compound	symmetry	case	measured	method	remark	result
Y2Pt4InGe3	C222, no. 21	Sn substituting for Ge (SnGe) (8-fold site), sublattice concentration 1/9	-	GGA-PBEsol	-	lattice parameter a 5.806 Å; lattice parameter b 5.837 Å; lattice parameter c 11.13 Å; avg. dopant–NN distance (8 neighbors) 2.853 Å; relative change in mean atomic volume 1.287 %
La7RuPt4	Cm, no. 8	-	-	HSE	-	DOS within ~0.4 eV of EF 0.599 states/eV per atom
TaWMoP3	R3, no. 146	Hf substituting for W (HfW), sublattice concentration 1/4	-	r²SCAN	-	energy of substitution -1.67 eV
Pt2Ni5Ga2	C2/m	-	-	r²SCAN	-	minimum nearest-neighbour distance 2.452 Å
Ga8As5Sb3	P-4	neutral Ga-on-Sb antisite (site 1 of 2), 32-atom cell, from the pure elements	-	WC	doubtful: it includes the strain energy of another functional's geometry	E_f 1.19 eV
(110)-oriented Mg4GaSn5 surface	P4/mmm, no. 123	t_film = 7.1 Å	-	r²SCAN	-	DOS within ~0.2 eV of EF 0.439 states/eV per atom
Zn2SnGeO6	R3, no. 146	-	-	GGA-PBEsol	-	crystallographic density Dx 6.670 g/cm3; mean distance to the closest neighbouring atom 1.946 Å; lattice parameter a 5.154 Å; lattice parameter c 13.57 Å; average distance d_avg from Sn to the 6 nearest atoms 2.075 Å; average distance d_avg from Ge to the 6 nearest atoms 1.924 Å
(100)-oriented Ni3GeSe4 surface	I-42m, no. 121	t_film = 13.4 Å	-	GGA-PBEsol	-	surface energy per unit area 0.60 J/m2
Ti4Co4Cu4Ga2AlIn	I-42m, no. 121	-	-	PET-OMat-S (machine-learned potential)	-	formation energy from the elements -0.31 eV per atom
ScIn4N5	Cm	(010) surface, 7.0 Å film	-	r²SCAN	-	ionisation energy 4.91 eV
(010)-oriented Bi2InO4F surface	C2/m, no. 12	t_film = 8.5 Å	-	GGA-PBEsol	-	ionisation energy 5.53 eV
tungsten ditelluride	P-6m2, no. 187	sheet, 1L	WTe2 (1T' monolayer, Pmn21): band gap = 0.06 eV (monolayer, film, ARPES)	rev-vdW-DF2	-	calculated energy band gap 1.03 eV
Zr4Ir3Co	Pm, no. 6	-	-	LDA	-	DOS within ~0.4 eV of EF 0.682 states/eV per atom
(100)-oriented RbLi2F3 surface	I4/mmm, no. 139	t_film = 9.6 Å	-	r2SCAN+D3(BJ)-ATM	-	ionisation energy 7.18 eV
MnCu5Ge2	Amm2, no. 38	-	-	SevenNet-0 (machine-learned potential)	not the ground state	formation energy from the elements 0.00 eV per atom
6R-tantalum disulfide	-	-	-	rVV10	-	DOS within ~0.4 eV of EF 0.546 states/eV per atom